According to r2SCAN, interstitial C in Ta2Pd9Ag (I4/mmm) has an E_bind (single C interstitial) of -1.35 eV, a volume occupied by a single inserted C atom of 8.5 Å3 and a change in total cell magnetisation on addition of one carbon atom of 0.00 μ_B.
At the r2SCAN+rVV10 level, the (0001) surface of NaRhSe2 (P-3m1) shows an ionization potential of 2.20 eV.
According to r2SCAN, the (010) surface plane of Zr5HfN5 (C2/m, No. 12) has a work function φ of 2.62 eV.
At the HSE06 level, Cu4CdGe2S7 (Cc) shows a calculated band gap E_g of 1.56 eV.
According to r2SCAN, ZnGe3Nb2O9 (Cm, No. 8) has a formation energy of -1.99 eV per atom.
At the r2SCAN+rVV10 level, the (010) surface plane of CsI5 (Cmcm, No. 63) shows a specific surface energy of 0.19 J m-2.
According to r2SCAN (on a learned potential's structures, which DFT didn't relax again where its forces were small, with any size correction from that potential's own relaxations), Co5HfSc4 (P4/mmm, No. 123) (ion: H, by: interstitial, directions: 3) has an E_m (H_i, 3D) of 1.287 eV.
At the r2SCAN level, Ti (P4132) (no spin) shows a volume of 17.4 Å3/atom. Experimentally, Ti (P63/mmc) has a volume of 17.66 Å³/atom (diffraction).